{"formula": "In2SeS", "sg": "R3m", "case": "atomically thin sheet, 3-layer slab", "xc": "PBE+rVV10L", "computed direct band gap [eV]": 0.957}
{"formula": "ZnCd2S2Se(100) surface", "sg": "I-4m2", "case": "4.1 Å thick", "xc": "PBE0@PBE", "computed direct band gap [eV]": 3.643}
{"formula": "Ca4Sb2Se(11-20) surface", "sg": "P-6m2", "case": "7.4 Å thick", "xc": "PBEsol", "computed direct band gap [eV]": 0.690}
{"formula": "Ge2SSe(010) surface", "sg": "Cm", "case": "3.8 Å thick", "xc": "HSEsol", "computed direct band gap [eV]": 2.074, "measured": "bulk Ge2SSe (alloy, Pnma): smallest direct gap 1.38 eV (polarised absorption and photoreflectance)"}
{"formula": "AlPO4(001) surface", "sg": "P2_1", "case": "13.4 Å thick", "xc": "LDA", "computed direct band gap [eV]": 4.549}
{"formula": "Al5PAs4(11-20) surface", "sg": "R3m", "case": "6.0 Å thick", "xc": "PBEsol", "computed direct band gap [eV]": 0.276}
{"formula": "RuTe2(001) surface", "sg": "Pa-3", "case": "12.9 Å thick", "xc": "PBE0@PBE", "computed direct band gap [eV]": 1.557}
{"formula": "SnPb2Se2Te(010) surface", "sg": "Imm2", "case": "12.4 Å thick", "xc": "PBEsol", "computed direct band gap [eV]": 0.625}
{"formula": "Ga2SeS", "sg": "R3m", "case": "atomically thin sheet, 3-layer slab", "xc": "GLLB-SC", "computed direct band gap [eV]": 2.361}
{"formula": "Sb2SeTe2", "sg": "R-3m", "case": "atomically thin sheet, 2-layer slab", "xc": "PBE+D3(BJ)", "computed direct band gap [eV]": 0.538, "measured": "bulk Sb2SeTe2 (alloy, R-3m): band gap 0.38 eV (4.2 K, infrared transmission)"}
{"formula": "rock-salt SrO", "sg": "Fm-3m", "xc": "WC", "computed direct band gap [eV]": 3.265, "measured": "smallest direct gap 5.79 eV (NaCl structure, 2 K, at X)"}
{"formula": "alpha-GeSe", "case": "atomically thin sheet, 4-layer slab", "xc": "HSE06@PBE", "computed direct band gap [eV]": 1.335, "measured": "GeSe (Pnma): smallest direct gap 1.52 eV (nanostructure, 4 layers, diffuse reflectance)"}
{"formula": "PdK2O2(010) surface", "sg": "Immm", "case": "7.9 Å thick", "xc": "LDA", "remark": "doubtful: the gap is so narrow that the bands may be crossed or inverted", "computed direct band gap [eV]": 0.107}
{"formula": "Al2CO", "sg": "P-6m2", "xc": "PBEsol", "computed direct band gap [eV]": 1.788}
{"formula": "thortveitite-type In2Ge2O7(110) surface", "case": "10.5 Å thick", "xc": "PBE0@PBE", "computed direct band gap [eV]": 4.327, "measured": "bulk In2Ge2O7 (C2/m): band gap 4.43 eV"}
{"formula": "delta-PbCsI3(010) surface", "sg": "Pnma", "case": "9.5 Å thick", "xc": "HSE06", "computed direct band gap [eV]": 3.499}